With HSE06, we obtain for hexagonal CuLaSi in P6$_3$/mmc a cell volume per atom of 21.6 A^3/atom. As measured, it has a volume of 21.41 Å³/atom (diffraction).

Calculations on orthorhombic Ni$_5$Cu$_5$Mn$_2$ in Pmm2 (SL with (m, n) = (1, 1)) with r²SCAN (remark: not the ground state) yield a cell volume per atom of 11.5 A^3/atom.

With HSE06, we obtain for Hf2Cu2SnSiP2 in P-4m2 a cell volume per atom of 16.1 A^3/atom.

With SCAN+rVV10, we obtain for anatase-type zirconia in I4$_1$/amd a cell volume per atom of 14.3 A^3/atom. Experimentally, ZrO2 (P21/c) has a volume of 11.74 Å³/atom (diffraction).

With PBEsol, we obtain for MgLa2CN in Cmmm (1 + 1 superlattice) a cell volume per atom of 19.6 A^3/atom.

Calculations on monoclinic Bi$_2$InAuCuAg in Pm (SL with (m, n) = (2, 2)) with PBEsol yield a cell volume per atom of 23.2 A^3/atom.

With r²SCAN, we obtain for tetragonal Co$_4$Mn$_2$SiGe in P4/mmm (SL with (m, n) = (1, 1)) a cell volume per atom of 11.2 A^3/atom.

With PBEsol, we obtain for trigonal Pd$_2$Lu$_2$Li$_2$SiGe in P3m1 (SL with (m, n) = (3, 3)) a cell volume per atom of 15.8 A^3/atom.

Calculations on SnSeS in P3m1 (2 + 2 superlattice) with rev-vdW-DF2 yield a cell volume per atom of 24.7 A^3/atom.

Calculations on MgGeAs2 in I-42d with r²SCAN yield a cell volume per atom of 24.6 A^3/atom.

With LDA, we obtain for tetragonal ZnNi$_2$Fe$_2$Ta in P$\bar{4}$m2 (SL with (m, n) = (2, 2)) (remark: doubtful) a cell volume per atom of 11.5 A^3/atom.

With PBEsol, we obtain for TaPt2 in Cmcm a cell volume per atom of 15.8 A^3/atom. Experimentally, TaPt2 (Cmcm) has a volume of 15.90 Å³/atom (diffraction).

With r²SCAN, we obtain for hexagonal SnInCu$_6$ in P$\bar{6}$m2 (SL with (m, n) = (1, 1)) a cell volume per atom of 14.0 A^3/atom.

Calculations on orthorhombic SnGaLa$_6$Mg$_4$ in Cmmm (SL with (m, n) = (2, 2)) with r²SCAN yield a cell volume per atom of 30.5 A^3/atom.

Calculations on orthorhombic Au$_2$PdSe in Cmcm with PBEsol yield a cell volume per atom of 17.6 A^3/atom.

Calculations on orthorhombic RhIrV$_2$ in Cmmm (SL with (m, n) = (1, 1)) with r2SCAN+SOC yield a cell volume per atom of 13.5 A^3/atom.